crystal	symmetry	system	theory	remark	heat of formation [eV/atom]	expt.
ordered Y<sub>2</sub>Hf<sub>0.5</sub>Zr<sub>0.5</sub>O<sub>5</sub>	Amm2, no. 38	-	DFT (PBE)	-	-3.58	-
tetragonal γ-AlLiO<sub>2</sub>	-	-	revTPSS	doubtful: it includes the strain energy of another functional's geometry	-2.75	formation enthalpy -1190 kJ/mol (298 K, Kubaschewski's thermochemical tables)
BaPCl	Cc, no. 9	-	LAK	doubtful: it includes the strain energy of another functional's geometry	-1.23	-
CoSc<sub>3</sub>C<sub>4</sub>	Immm, no. 71	-	r2SCAN meta-GGA	-	-0.60	-
ordered In<sub>0.75</sub>Ga<sub>0.25</sub>P<sub>0.5</sub>Sb<sub>0.5</sub>	Fmm2, no. 42	-	r2SCAN meta-GGA	doubtful: it includes the strain energy of another functional's geometry	-0.25	-
Al<sub>3</sub>Ni<sub>3</sub>ZrHf<sub>2</sub>	Amm2, no. 38	-	DFT (PBE)	doubtful: it includes the strain energy of another functional's geometry	-0.64	-
Ga<sub>2</sub>Al<sub>4</sub>ZnAgHf<sub>4</sub>	P-1, no. 2	-	DFT (PBEsol)	-	-0.42	-
Ni<sub>2</sub>CaAs<sub>2</sub>	I4/mmm, no. 139	-	DFT (PBE)	-	-0.67	-
RuTaO<sub>4</sub>	Pmmm, no. 47	-	r2SCAN meta-GGA	-	-2.11	-
HfTiGe2Si2	F222	-	DFT (PBE)	doubtful: it includes the strain energy of another functional's geometry	-0.43	-
YCuOTe	P3m1	-	MACE-MPA-0 (machine-learned potential)	-	-1.60	-
Ga<sub>2</sub>CO	P3m1, no. 156	-	PBE+D3(BJ)	doubtful: it includes the strain energy of another functional's geometry	-0.46	-
NiZnSn2	P-3m1	-	PET-OMat-S (machine-learned potential)	-	-0.15	-
ordered In<sub>0.5</sub>Ga<sub>0.5</sub>P<sub>0.5</sub>Sb<sub>0.5</sub>	Pmc2<sub>1</sub>, no. 26	-	r²SCAN+D3(BJ)	doubtful: it includes the strain energy of another functional's geometry	-0.29	-
antifluorite ReK<sub>2</sub>Cl<sub>6</sub>	Fm-3m, no. 225	-	RPBE	not the ground state; doubtful: it includes the strain energy of another functional's geometry	-1.42	formation enthalpy -1333 kJ/mol, or -1.535 eV/atom
ilmenite TiMgO<sub>3</sub>	-	-	rev-vdW-DF2	-	-3.21	formation enthalpy -1570 kJ/mol, or -3.26 eV/atom (298 K, Kubaschewski's thermochemical tables)
NiCoFe	P3m1, no. 156	-	rev-vdW-DF2	doubtful: it includes the strain energy of another functional's geometry	0.04	-
NbOBrI	C2, no. 5	-	MACE-MPA-0+D3(BJ) (machine-learned potential)	-	-1.67	-
Bi<sub>3</sub>SbS<sub>3</sub>Te<sub>3</sub>	Cm, no. 8	-	DFT (PBEsol)	-	-0.22	-
TlSe-type InTlTe<sub>2</sub>	-	-	DFT (PBE)	-	-0.37	-
LaCI	C2/m	-	PBE+D3(BJ)	-	-1.10	-
Pd4SeO3	I-42m	-	DFT (PBEsol)	-	-0.35	-
Cs2PbSnI6	P4/mmm	-	revPBE+D3(BJ)	-	-1.54	-
ellisite (Tl3AsS3)	R3m	-	DFT (PBE)	-	-0.30	-
AuPd<sub>2</sub>Pt<sub>12</sub>	C2/m, no. 12	-	DFT (PBE)	-	0.00	-
NbV<sub>2</sub>N<sub>3</sub>	P-62m, no. 189	-	DFT (PBEsol)	-	-1.25	-
ScMn2S3	Immm	-	DFT-LDA	doubtful: it includes the strain energy of another functional's geometry	-1.11	-
ordered Sr<sub>0.5</sub>Ca<sub>0.5</sub>MgO<sub>4</sub>	P-1, no. 2	-	DFT (PBE)	doubtful: it includes the strain energy of another functional's geometry	-1.74	-
Zr<sub>2</sub>MgO<sub>5</sub>	Cmcm, no. 63	-	SevenNet-l3i5 (machine-learned potential)	-	-3.16	-
6R-PbI<sub>2</sub>	R-3m, no. 166	atomically thin sheet, layer number N = 1	PBE+D3(BJ)	-	-0.87	-
ordered Hf<sub>0.6</sub>Zr<sub>0.4</sub>S<sub>1.8</sub>Se<sub>0.2</sub>	Cm, no. 8	atomically thin sheet, layer number N = 1	r²SCAN+D3(BJ)	-	-1.77	-
ordered AlAs<sub>0.125</sub>P<sub>0.125</sub>Sb<sub>0.75</sub>	Amm2, no. 38	-	r2SCAN meta-GGA	-	-0.33	-